Calculated properties

r2SCAN run on cubic H₈N₂ClF (F4̄3m, no. 216), at 5 GPa finished: volume = 6.9 Å³ per atom
HSE06 run on CdAlCl5 (Immm) finished: volume = 25.0 Å³ per atom
r2SCAN run on rhombohedral Ir₂CuAl₄ (R3̄m, no. 166) finished: volume = 14.6 Å³ per atom
r2SCAN run on tetragonal V₂MoNi (P4/mmm, no. 123), at 3 GPa finished: volume = 12.9 Å³ per atom
r2SCAN+rVV10 run on monoclinic VHf₂SeS₅ (Cm, no. 8), at 1 GPa finished: volume = 20.8 Å³ per atom
vdW-DF-cx run on YRh2Al2 (I4/mmm) finished: volume = 17.5 Å³ per atom
PET-OMat-S (machine-learned potential) run on tetragonal TiNb₂CoCu₆ (P4mm, no. 99) finished: volume = 13.5 Å³ per atom
MACE-MPA-0 (machine-learned potential) run on cubic Ba₃GeO₅ (P4̄3m, no. 215) finished: volume = 20.0 Å³ per atom
MEAM (force field) run on tetragonal MnFeCoNi (I4̄m2, no. 119) finished: volume = 11.5 Å³ per atom
MS2 run on WMn2 (Fd-3m) finished: volume = 11.9 Å³ per atom
PBEsol run on orthorhombic Pt₃Se (Cmcm, no. 63), at 12 GPa finished: volume = 15.3 Å³ per atom
PET-OMat-S+D3(BJ) (machine-learned potential) run on α-MnMoO4-type chromium orthovanadate (C2/m, no. 12), at 3 GPa finished: volume = 12.0 Å³ per atom [observed: CrVO4 (C2/m) at ambient pressure: volume 11.66 Å³/atom (293 K, diffraction)]
MACE-MPA-0 (machine-learned potential) run on Fe3Mn2Ni5 (P3m1) finished: volume = 11.1 Å³ per atom
r2SCAN run on tetragonal MgPbMo₂O₈ (I4̄, no. 82) finished: volume = 13.0 Å³ per atom
PBEsol run on tetragonal MgVCo₄Ga₂ (P4/mmm, no. 123) finished: volume = 11.8 Å³ per atom
PBEsol run on rhombohedral SrIn₂SnO₆ (R3̄, no. 148), +0.5% biaxial strain in the (0001) plane finished: volume = 15.7 Å³ per atom
HSE06 run on tetragonal HfTaZr₂Ge₂ (P4mm, no. 99) finished: volume = 18.8 Å³ per atom
PET-OMat-S (machine-learned potential) run on LiTaO3 (R-3c) finished: volume = 10.9 Å³ per atom [observed: LiTaO3 (R3c): volume 10.56 Å³/atom (diffraction)]
EAM (force field) run on monoclinic Mo₁₆AgAu (C2/m, no. 12) finished: volume = 15.9 Å³ per atom
HSE06 run on monoclinic Mg₂HgZnTe₄ (Pm, no. 6) finished: volume = 32.9 Å³ per atom
SevenNet-l3i5 (machine-learned potential) run on cubic Cr₃SnN (Pm3̄m, no. 221) finished: volume = 12.2 Å³ per atom
r2SCAN+SOC run on orthorhombic RhPd₅ (Cmmm, no. 65) finished: volume = 14.7 Å³ per atom
r2SCAN run on cubic Hf₇Te (Fm3̄m, no. 225) (remark: doubtful) finished: volume = 21.7 Å³ per atom
HSE06 run on tetragonal Cd₃NbAu₄ (P4/mmm, no. 123) finished: volume = 18.5 Å³ per atom
PBEsol run on CdCN2 (P63/mmc) finished: volume = 13.1 Å³ per atom [observed: CdCN2 (R-3m): volume 13.10 Å³/atom (diffraction)]
HSE06 run on orthorhombic Ba₄Mg₄AsP₃O₂ (Amm2, no. 38), -3% biaxial strain in the (010) plane finished: volume = 21.4 Å³ per atom
r2SCAN run on YNaO2 (P63/mmc) finished: volume = 17.0 Å³ per atom [observed: YNaO2 (C2/c): volume 13.62 Å³/atom (diffraction)]
PBEsol run on orthorhombic LaYAl₂O₆ (Pmma, no. 51), Pmma order with 33% unlike pairs finished: volume = 10.5 Å³ per atom
PBEsol run on tetragonal samarium(III) arsenate (I4₁/a, no. 88), +0.8% biaxial strain in the (001) plane finished: volume = 12.3 Å³ per atom
PET-MAD-S 1.6 (machine-learned potential) run on cubic PtAg (Pm3̄m, no. 221) finished: volume = 16.4 Å³ per atom
r2SCAN+rVV10 run on C6H12N2Te4Sn (C2/c) finished: volume = 14.9 Å³ per atom
PBEsol run on tetragonal GeSnSTe (I4̄m2, no. 119) finished: volume = 25.1 Å³ per atom